First-principles data

formula  space group  case  method  remark  result  measured
WCrN  P4/nmm  +1% uniaxial strain along [110]  GGA-PBE  -  mean transverse normal strain -0.244 %  -
intermetallic Cd3Pr  No. 166  under biaxial strain of +1% in the (0001) plane  GGA-PBE  -  lattice parameter a 5.261 Å; unit-cell parameter c 12.68 Å; theoretical density 7.839 g/cm³; average distance from each atom to its closest neighbor 3.159 Å; minimum first-shell distance around Cd 3.149 Å; maximum first-shell Cd–neighbour separation r_max 3.222 Å  -
alpha-Si3N4  P31c  -  PET-MAD-S 1.6 (machine-learned potential)  -  V/N 10.4 Å3/atom  volume = 10.49 Å³/atom (diffraction)
GeHfO8Si2  No. 47  uniaxial strain ∥ [100]: +2.4%  GGA-PBE  -  maximum first-shell Ge–neighbour separation r_max 1.966 Å; mean transverse normal strain -0.813 %  -
hafnium molybdenum nitride HfMoN2  No. 187  under biaxial strain of -1% in the (0001) plane  r²SCAN  -  density of electronic states g(E) within roughly 0.2 eV on either side of the Fermi level 0.491 states/eV per atom; E_strain 3.204 meV per atom; ⟨σ∥⟩ (tension positive) -4.780 GPa  -
Hg4S3Se  No. 156  -  GGA-PBE  -  V/N 28.0 Å3/atom  -
intermetallic PbIn  No. 119  -  MACE-MPA-0 (machine-learned potential)  -  formation energy 0.10 eV/atom  PbIn (alloy, Fm-3m): formation enthalpy = 2.594 kJ/mol (315 K, liquid tin solution calorimetry)
BaPbF4  R-3m  -  PBE0@PBE  -  calculated lowest direct bandgap 7.079 eV  -
Cd5HgS3Te3  No. 156  -  DFT-LDA  -  V/N 28.5 Å3/atom  -
strontium calcium hafnium oxide SrCaHf2O6  No. 123  P = 2 GPa  PET-MAD-S 1.6 (machine-learned potential)  -  V/N 13.6 Å3/atom  -
Zr4Co2In5  P2/m  +1.5% biaxial strain in the (001) plane  GGA-PBE  -  density of electronic states g(E) within roughly 0.4 eV on either side of the Fermi level 0.553 states/eV per atom; E_strain 4.550 meV per atom; ⟨σ∥⟩ (tension positive) 2.257 GPa  -
tantalum aluminum nitride TaAlN  No. 129  -  PET-MAD-S 1.6 (machine-learned potential)  -  c11 411.4 GPa; c12 168.7 GPa; c13 72.91 GPa; c33 294.4 GPa; c44 -4.22 GPa  -
Co6Ge4Si2Zr  No. 187  -  DFT-LDA  -  lattice parameter a 4.916 Å; unit-cell parameter c 7.541 Å; theoretical density 8.329 g/cm³; average distance from each atom to its closest neighbor 2.381 Å  -
AlCNa3Se  No. 46  under biaxial strain of -2% in the (001) plane  GGA-PBEsol  doubtful  orientationally averaged effective hole mass (harmonic average) 1.629 m_0  -
CaO8Sc2Si2  No. 165  -  vdW-DF-cx  doubtful  orientationally averaged effective hole mass (harmonic average) 3.640 m_0  -
AsMg3P  No. 67  -  AM05  -  electron effective mass 0.11 m_0  -